According to PET-OMat-S (machine-learned potential), niccolite (NiAs) (under biaxial strain of +2% in the (10-10) plane) has a strain energy per atom of 5.682 meV per atom and a direction-averaged in-plane stress σip (positive for tension) of 3.112 GPa.

According to PBE, Sr2ZrSnO6 in P4/m, no. 83 (under biaxial strain of +1% in the (110) plane) has an effective mass of electrons of 0.45 m0.

According to HSE06@PBE, InGaAl2O6 in R3 (-2.4% biaxial strain in the (0001) plane) has a theoretical lowest direct bandgap of 5.033 eV.

At the HSE06@PBE level, a 2D slab of Sb2SeTe2 shows an E_vac − E_VBM of 5.18 eV.

According to PBE, A15 V3Ga has a N(E) within ~0.2 eV of EF of 1.800 states/eV per atom, a DOS spin polarization near EF of -4.62 % and a max. atomic spin moment ms of 0.178 μB.

According to r2SCAN, Al5BN3Sb3 in Cm, no. 8 (P = 3 GPa) has a theoretical energy band gap of 0.00 eV.

At the PBEsol level, ScNbC2 in R-3m, no. 166 (under biaxial strain of -2% in the (11-20) plane) shows a theoretical energy band gap of 0.00 eV.

According to PBE, ZrVS4 in P-6m2 has a N(E) within ~0.2 eV of EF of 0.326 states/eV per atom, a DOS spin polarization near EF of -51.99 % and a max. atomic spin moment ms of 0.806 μB.

At the PBE level, defect chalcopyrite ZnIn2Se4 shows an incompressibility of 29 GPa.

In the lab, unstrained TiO2 (anatase, I41/amd) shows a band gap of 3.2 eV (bulk value). According to r2SCAN0, TiO2 in P42/nmc, no. 137 (in the HfO2 lattice) has a theoretical energy band gap of 4.30 eV.

Experimentally, unstrained AlBO3 (R-3c) has a bulk modulus of 207.2 GPa (synchrotron powder XRD in a diamond anvil cell at room temperature). According to PET-OMat-S (machine-learned potential), AlBO3 in R-3c, no. 167 (in the GaBO3 lattice) has an incompressibility of 130 GPa.

At the PET-MAD-S 1.6 (machine-learned potential) level, VW2CN2 in P3m1, no. 156 shows a G_VRH of 181.7 GPa, a Hill-averaged Young's modulus of 454.5 GPa, an elastic tensor component C11 of 528.6 GPa, an elastic tensor component C12 of 180.6 GPa, an elastic tensor component C13 of 157.3 GPa and an elastic tensor component C33 of 704.7 GPa.